DFT results

According to MACE-MPA-0 (machine-learned potential), IrSb2 (Fm-3m) has a frequency of the lowest Γ-point optical mode (negative values denote imaginary frequencies) of 131.9 cm⁻¹. When KHF2 (I4/mcm) is measured, the volume is 13.68 Å³/atom (diffraction). According to LAK, tetragonal KHF2 has a cell volume per atom of 12.8 Å3/atom. At the r2SCAN level, tetragonal Ga2SbS4 (#87) (+0.8% biaxial strain in the (001) plane) shows a frequency of the lowest Γ-point optical mode (negative values denote imaginary frequencies) of -39.47 cm⁻¹. At the r2SCAN+D3(BJ)-ATM level, orthorhombic BaSrMgAs2 (#36) shows a formation energy per atom of -1.31 eV atom⁻¹. At the r2SCAN level, cubic Cs2SrCdCl6 (#225) (-1.6% biaxial strain in the (110) plane) shows a cell volume per atom of 31.9 Å3/atom. According to HSE06+D3, triclinic NaInP2Se3S3 (#1) (on the lattice of NaAlP2Se3S3) has a calculated Eg of 2.62 eV. At the MS0 level, SrH4O2BrCl (Cm) (remark: doubtful) shows a harmonic average of the effective mass of holes over crystal directions of 2.380 mₑ. According to r2SCAN, Ba2MgIn3 (Cm) (at 1.5 GPa) (remark: without LO-TO splitting) has a highest-frequency Γ mode without LO–TO splitting of 225 cm⁻¹. According to PET-OMat-S (machine-learned potential), trigonal In4NP2Sb (#156) has a shear modulus (VRH average) of 21.26 GPa, a Hill-averaged Young's modulus of 56.36 GPa, a C11 of 77.08 GPa, a C12 of 38.91 GPa, a C13 of 36.98 GPa and a C33 of 108.9 GPa. According to MACE-MPA-0 (machine-learned potential), rhombohedral ScAl2Ga2N5 (#160) has a cell volume per atom of 11.9 Å3/atom. According to BEEF-vdW, LaLuInF7 (Amm2) has a calculated Eg of 4.12 eV. According to PET-OMAD-S (machine-learned potential), monoclinic InGa3As2Sb2 (#6) has a formation energy per atom of -0.17 eV atom⁻¹. At the HSE06 level, tetragonal Hg2SnSiBi4 (#82) shows an electronic density of states near the Fermi level (within about 0.4 eV) of 0.118 states/eV per atom. At the r2SCAN level, tetragonal LaSc2Si3 (#123) shows a cell volume per atom of 20.1 Å3/atom. At the r2SCAN level, orthorhombic Ag2FeBr4 (#65) shows a formation energy per atom of -0.66 eV atom⁻¹. At the SevenNet-l3i5 (machine-learned potential) level, rhombohedral Sr2Pd3Ge (#166) shows a compression modulus of 78 GPa. At the PBEsol level, tetragonal NaAg4Br5 (#139) (-0.8% biaxial strain in the (001) plane) (remark: without LO-TO splitting) shows a highest-frequency Γ mode without LO–TO splitting of 190 cm⁻¹. According to PET-OMat-S (machine-learned potential), orthorhombic Zr4Nb4SnGe3 (#38) has a formation energy per atom of -0.60 eV atom⁻¹. According to r2SCAN, monoclinic Sr4CdAg3In4 (#6) has an electronic density of states near the Fermi level (within about 0.4 eV) of 0.468 states/eV per atom, a Γ-point frequency of the computational cell's topmost phonon branch of 147.9 cm⁻¹ and a mixing energy relative to SrAgIn and SrCdIn in the Imm2 structure of -4.363 meV/atom. At the PBEsol level, orthorhombic AlCoRuNi (#47) shows a frequency of the lowest Γ-point optical mode (negative values denote imaginary frequencies) of 112.7 cm⁻¹. According to vdW-DF-C09, monoclinic Pd2Pt2Al (#12) has a calculated Eg of 0.00 eV. At the MVS level, FeSi (Pm-3m) (+3% biaxial strain in the (001) plane) (remark: doubtful) shows a mean Fermi velocity ⟨vF⟩ of 1.680 10⁵ m/s. At the r2SCAN level, rhombohedral TiIr3O8 (#148) shows a formation energy per atom of -1.41 eV atom⁻¹. At the HSE06+BSE level, rhombohedral SrZrO3 (#161) shows a binding energy of the first direct exciton of 0.617 eV and a RI at 589 nm (incl. excitons) of 2.113.